Crystal & Symmetry & Case & observed & Method & Remark & Result \\
\hline
WRu2Zn & No. 123 & (1 1 0) surface, 4.3 Å thick film & - & DFT-r2SCAN & - & mean NN distance 2.511 Å; distance between the top and bottom atomic planes of the slab 2.504 Å; smallest interatomic separation 2.459 Å \\
Sc2MoO6 & No. 136 & - & - & DFT-r2SCAN & - & cell volume per atom 12 Å3/atom \\
γ-TeO2 & P212121 & P substituting for O (next to 1 Te), 12.5% P & undoped TeO2 (P41212): band gap = 3.58 eV (powder, 295 K, diffuse reflectance) & revTPSS & - & calculated largest spacing between adjacent energy levels near the Fermi level 1.066 eV; calculated HOMO-LUMO gap 0.441 eV \\
ThCd2 & No. 191 & (10-11) surface, 15.9 Å thick film & - & r²SCAN+SOC & - & surface formation energy 1.0 J/m^2 \\
In2Ga2S3Se3 & No. 8 & neutral V_{In} center (5-fold site), 30-atom simulation cell & - & r²SCAN+rVV10 & - & calculated largest spacing between adjacent energy levels near the Fermi level 0.781 eV; calculated HOMO-LUMO gap 0.000 eV \\
Ta3B4 & Immm & Pb substituting for Ta (7-fold site), 1 in 15 & - & DFT-HSE06 & doubtful: it includes the strain energy of another functional's geometry & substitutional energy 7.6 eV \\
Sr2AuZn4Sn3 & No. 115 & - & - & DFT-r2SCAN & - & length of lattice vector a 4.514 Å; c lattice constant 11.33 Å \\
BaMnPF & No. 129 & neutral P_{i} center, 32-atom cell, chemical potentials of the pure elements & - & DFT-PBEsol & - & formation energy 2.0 eV \\
YCo4Ga8 & No. 139 & neutral H_{i} center, 26-atom simulation cell & - & DFT-PBEsol & - & DOS within ~0.4 eV of E_F 0.652 states/eV per atom \\
Ba2Au4ZnGe3 & P-4m2 & neutral Zn-on-Au antisite (site 2 of 3), 30-atom cell, from the pure elements & - & PET-OMAD-S (machine-learned potential) & - & formation energy 0.2 eV \\
TiMo2Al & F-43m & Ga substituting for Al, 1 in 16 & - & r²SCAN+rVV10 & - & substitutional energy 0.0 eV \\
Cd7S5Se2 & No. 119 & Sb_{Se} center, 1 out of 4 & - & DFT (LDA) & doubtful: it includes the strain energy of another functional's geometry & substitutional energy 2.0 eV \\
Mg8SiGe3 & Pm-3m & - & - & DFT-r2SCAN & - & hole effective mass (harmonic mean over directions) 0.214 m₀; Hill shear modulus 50.53 GPa; Hill Young's modulus E_H 117.2 GPa; mixing energy relative to Mg2Ge and Mg2Si in the Fm-3m structure -0.045 meV per atom; isotropic Poisson ratio (VRH) 0.160; polycrystalline P-wave velocity 6.605 km s⁻¹ \\
LaAgCdP2 & P3m1 & neutral Cd-on-P antisite (next to 1 Ag, 3 Cd and 3 La), 30-atom cell & - & DFT-r2SCAN & - & mean outward displacement of first-shell atoms from the defect site 0.120 Å; maximum host-atom displacement Δr_max 0.260 Å \\
MgPt2Al & No. 123 & - & - & PET-OMat-S (machine-learned potential) & - & enthalpy of formation -1.0 eV per atom \\
strontium peroxide & No. 63 & Sc_{Sr} center, 1 out of 16 & - & M05 & - & calculated HOMO-LUMO gap 3.622 eV; cell spin magnetic moment 1 μ_B; maximum atom-resolved spin moment 0.705 μ_B \\